{"formula": "KLaHf2Te2O12", "sg": "P-3", "xc": "HSE06", "calculated electronic band gap [eV]": 4.87}
{"formula": "Ti₃V₂Si₃ (titanium vanadium silicide)", "sg": "P6₃/mcm", "xc": "r²SCAN", "highest magnetic moment on any atom [Bohr magnetons]": 0.73, "saturation magnetization [T]": 0.00, "abs(P(E_F)) [%]": 0.00, "FM stabilisation energy against the most favourable competing order [meV per magnetic atom]": -16}
{"formula": "intermetallic Cu₄Be(001)", "sg": "I4/mmm", "case": "slab: large", "xc": "the study of adsorption in BEEF-vdW (on RPBE's structures)", "BEEF-vdW ensemble spread of the Cl* binding energy [eV]": 0.19, "BEEF-vdW uncertainty in the adsorption energy of OH [eV]": 0.23, "standard deviation of E_ads(Cl) − E_ads(OH) over the BEEF-vdW ensemble [eV]": 0.13}
{"formula": "Cu3As", "sg": "P63/mmc", "case": "(11-22) surface", "xc": "r2SCAN+rVV10", "specific surface energy [J m-2]": 1.08}
{"formula": "intermetallic ThFeSn", "sg": "F4̄3m", "xc": "r²SCAN", "average volume per atom [A^3/atom]": 24.3}
{"formula": "Sr₂CaSn₂O₇ (strontium calcium tin oxide)", "sg": "Cmc2₁", "xc": "HSE06", "calculated electronic band gap [eV]": 4.43}
{"formula": "Fe2GeO4", "sg": "Fd-3m", "xc": "r2SCAN+U", "formation energy from the elements [eV/atom]": -1.72}
{"formula": "perovskite ScYO₃(102)", "xc": "r²SCAN", "specific surface energy [J m-2]": 1.63}
{"formula": "SiO₂", "sg": "I4/mmm", "case": "face: (1 0 0)", "xc": "r²SCAN", "E_surf of the energetically most favourable (100) termination [J m-2]": 1.09}
{"formula": "NaCo₂O₄ (sodium cobalt oxide)", "sg": "P2₁/m", "case": "(001) surface plane", "xc": "r2SCAN+U+rVV10", "specific surface energy [J m-2]": 0.80}
{"formula": "CuAg₂AsO₄", "sg": "P1", "xc": "r²SCAN", "average volume per atom [A^3/atom]": 13.5}
{"formula": "CuPN2", "sg": "I-42d", "xc": "HSE06", "calculated E_g^dir [eV]": 3.66}
{"formula": "SnCdLiNaS₄(010)", "sg": "Pc", "case": "against: water", "xc": "HSE06, as a correction to r2SCAN+rVV10", "ionization energy (HSE06) [eV]": 6.13, "HSE06 electron affinity [eV]": 3.08}
{"formula": "Ca₃SrLi₆P₂N₈", "sg": "P3̄m1", "xc": "r²SCAN", "formation energy from the elements [eV/atom]": -0.97}
{"formula": "CH₄S₆", "sg": "R3", "case": "P at the S position", "xc": "the study of a defect (r2SCAN+rVV10, along one configuration coordinate)", "room-temperature spectral width of the acceptor emission [eV]": 0.29, "Huang–Rhys parameter S of the defect center": 10.0}
{"formula": "Sr₂IrTaO₆ (strontium iridium tantalum oxide)", "sg": "P2₁/c", "case": "neutral O vacancy", "xc": "r²SCAN", "vacancy-induced change in total magnetic moment [Bohr magnetons]": 0.00}
{"formula": "CuSc₂Ti₆N₇ (copper scandium titanium nitride)", "sg": "P4₃32", "xc": "r²SCAN", "formation energy from the elements [eV/atom]": -1.65}
{"formula": "La3NiInS7", "sg": "P63", "xc": "r²SCAN", "ρ_calc [g/cm^3]": 4.78, "energy above the convex hull of competing phases [meV/atom]": 8, "crystal binding energy relative to isolated atoms [eV/atom]": 5.11}
{"formula": "SrIr₂As₂ (strontium iridium arsenide)", "sg": "I4/mmm", "case": "(105) surface plane", "xc": "r2SCAN+rVV10", "specific surface energy [J m-2]": 0.88}
{"formula": "BaSrO₂ (barium strontium oxide)", "sg": "R3̄m", "case": "(101̄4) surface plane", "xc": "band alignment in G0W0 (on r2SCAN's bands)", "G0W0 ionization potential of the most stable surface [eV]": 4.85, "G0W0 electron affinity [eV]": 0.24}
{"formula": "Mg8Se2S5Cl2", "sg": "Immm", "xc": "r2SCAN+rVV10", "magnetic moment [μ_B/atom]": 0.00}
{"formula": "CuAs (copper arsenide)", "sg": "P6₃/mmc", "case": "(101̄1) surface plane", "xc": "r²SCAN", "specific surface energy [J m-2]": 0.57}
{"formula": "Zn₁₅PtHf₁₆O₄₈ (zinc platinum hafnium oxide)", "sg": "P1", "case": "(121) surface plane", "xc": "r²SCAN", "specific surface energy [J m-2]": 1.46}
{"formula": "ilmenite-type VCuO₃", "sg": "R3̄", "xc": "r2SCAN+rVV10", "average volume per atom [A^3/atom]": 9.8}
{"formula": "Mg₃SeS₂", "sg": "Immm", "xc": "r2SCAN+rVV10", "modulus of rigidity [GPa]": 55, "E-modulus [GPa]": 132}
{"formula": "PtKCsTe₂Se", "sg": "P1̄", "xc": "r2SCAN+rVV10", "formation energy from the elements [eV/atom]": -0.86}
{"formula": "ZnScAlO₄ (zinc scandium aluminum oxide)", "sg": "P2/m", "xc": "r²SCAN", "ρ_calc [g/cm^3]": 4.42, "energy above the convex hull of competing phases [meV/atom]": 55, "crystal binding energy relative to isolated atoms [eV/atom]": 5.93}
{"formula": "SnGaInZnAs₂P₂", "sg": "P4̄2₁m", "xc": "r2SCAN+rVV10", "average volume per atom [A^3/atom]": 23.8}
{"formula": "ZnSiSb₂", "sg": "I4̄2d", "xc": "r²SCAN", "average volume per atom [A^3/atom]": 27.5}
{"formula": "Tl₁₁CuPa₄F₃₂ (thallium copper protactinium fluoride)", "sg": "Pm", "xc": "PBE0", "calculated electronic band gap [eV]": 4.02}
{"formula": "B₃AsP₂", "sg": "Cc", "xc": "r2SCAN+rVV10", "magnetic moment [μ_B/atom]": 0.00}
{"formula": "beta-Zn₃P₂O₈", "sg": "P2₁/c", "xc": "HSEsol", "average volume per atom [A^3/atom]": 11.1, "experimental value": "Zn3P2O8 (C2/c): volume = 12.80 Å³/atom (diffraction)"}